| crystal | space group | system | method | remark | result | measured |
|---|---|---|---|---|---|---|
| VTc2O8 | C2/m | - | r²SCAN+rVV10 | - | magnetic moment 0.00 Bohr magnetons per atom | - |
| SrSeS | Ima2 | - | r²SCAN+rVV10 | - | magnetic moment 0.00 Bohr magnetons per atom | - |
| La9Mn2I8 | P-3m1 | - | GGA-PBE | - | maximum local magnetic moment 1.32 Bohr magnetons; magnetization 0.00 T; magnitude of the spin polarization at the Fermi level 0.0 %; lowest energy among non-FM spin configurations, referenced to FM -14 meV per magnetic atom | - |
| AgSbTe₂ | Fd3̄m | - | r²SCAN+rVV10 | - | mass density 7.25 g cm⁻³; E_hull (compound itself excluded from the hull) 9 meV/atom; cohesive energy 2.84 eV/atom; DOS at EF 0.21 per eV per atom | AgSbTe2 (Fm-3m): density 7.12 g/cm³ (composition possibly Ag19Sb29Te52) |
| RbInW₂O₈ | P3̄m1 | - | HSE06 hybrid DFT | - | calculated minimum direct band gap 6.43 eV; mass density 4.94 g cm⁻³; E_hull (compound itself excluded from the hull) -26 meV/atom | - |
| tetragonal PdS | - | - | r2SCAN meta-GGA | - | K0 124 GPa | - |
| Cs₂CrI₃Br | Fmm2 | - | r²SCAN+U | - | maximum local magnetic moment 3.59 Bohr magnetons; magnetization 0.00 T; lowest energy among non-FM spin configurations, referenced to FM -1 meV per magnetic atom | - |
| LiLuW2O8 | P2/c | - | HSE06 hybrid DFT | - | magnetic moment 0.00 Bohr magnetons per atom | - |
| Be4CrF11 | Pmna | - | r²SCAN+U+rVV10 | - | heat of formation -3.35 eV/atom | - |
| UPuBr₆ | P6̄ | - | r²SCAN+rVV10 | - | heat of formation -1.86 eV/atom | - |
| SrBiCuOSe₂ | P2₁/m | - | HSE06 hybrid DFT | - | calculated minimum direct band gap 2.05 eV | - |
| Tl3NbSe4 | I-43m | - | GGA-PBE | - | mass density 6.52 g cm⁻³; E_hull (compound itself excluded from the hull) -51 meV/atom; cohesive energy 3.54 eV/atom | - |
| GdGaMoO₆ | P2₁ | - | r2SCAN meta-GGA | - | magnetic moment 0.00 Bohr magnetons per atom | - |
| MnO₂ | I4₁/amd | - | r2SCAN meta-GGA | - | average volume per atom 10.1 Å^3/atom | MnO2 (P42/mnm): volume 9.24 Å³/atom (diffraction) |
| Ba2H4P2O6(HPO3) | P1 | - | r2SCAN meta-GGA | - | magnetic moment 0.00 Bohr magnetons per atom | - |
| KLi₂WO₃F₃ | R3 | - | r²SCAN+rVV10 | - | mass density 4.81 g cm⁻³; E_hull (compound itself excluded from the hull) 60 meV/atom; cohesive energy 5.15 eV/atom | - |
| spinel MgSc₂Se₄ | Fd3̄m | - | diffusion Monte Carlo on cohesion (with LDA's fixed nodes, against r²SCAN) | - | ΔE_coh (DMC − DFT) -0.06 eV/atom | - |
| VOF | P4₁2₁2 | element: V | r²SCAN+U+V (U and V by linear response) | - | highest r2SCAN+U+V on-site magnetic moment 1.54 Bohr magnetons | - |
| molysite (FeCl3) | R-3 | - | r²SCAN+rVV10 | - | calculated electronic band gap 1.34 eV | - |
| CaSi₂O₂(OH)₆ | P1 | - | r²SCAN+rVV10 | - | mass density 2.45 g cm⁻³; E_hull (compound itself excluded from the hull) 61 meV/atom; cohesive energy 4.89 eV/atom | - |
| BiZnO₂Cl | P2₁/m | - | HSE06+D3 | - | heat of formation -1.35 eV/atom | - |
| wurtzite-derived ZnTiN₂ | - | - | HSE06 hybrid DFT | - | calculated minimum direct band gap 3.98 eV | - |
| gamma-TeO₂ | - | - | HSE06 hybrid DFT | - | calculated electronic band gap 4.25 eV | TeO2 (amorphous): optical gap 3.37 eV |
| CdSO₄ | Cmcm | - | r²SCAN+rVV10 | - | K0 65 GPa | - |
| tolovkite (IrSbS) | P2₁3 | - | vdW-DF3-opt2 | - | heat of formation -0.51 eV/atom | - |
| Pb2MgTeO6 | Fm-3m | - | r²SCANh | - | heat of formation -1.60 eV/atom | - |
| Au₃IBr | Cmcm | - | r²SCAN+D4 | - | magnetic moment 0.00 Bohr magnetons per atom | - |
| SrCd₂I₆ | P3̄m1 | - | HSE06+D3 | - | calculated minimum direct band gap 3.35 eV; mass density 5.39 g cm⁻³; E_hull (compound itself excluded from the hull) 34 meV/atom | - |
| Ho₃Hg | I4̄ | - | r2SCAN meta-GGA | 4f moments left out; the magnetic order is undecided | maximum local magnetic moment 0.11 Bohr magnetons; magnetization 0.07 T; magnitude of the spin polarization at the Fermi level 19 %; lowest energy among non-FM spin configurations, referenced to FM 14 meV per magnetic atom | - |
| Mn₃GeO₅ | P3̄1m | - | r²SCAN+U | - | mass density 4.05 g cm⁻³ | - |
| CoFeO(PO4) | C2/c | - | HSE06 hybrid DFT | - | heat of formation -2.02 eV/atom | - |
| Ba₂MnTiO₆ | R3̄m | - | r²SCAN+U | - | magnetic moment 0.00 Bohr magnetons per atom | - |